Calculated properties

## ZnSiO3 (space group R32), +1% biaxial strain in the (0001) plane
rigid-ion Morse (force field) results
volume: 9.1 Å³ per atom
experiment: unstrained ZnSiO3 (C2/c): volume = 11.05 Å³/atom (diffraction)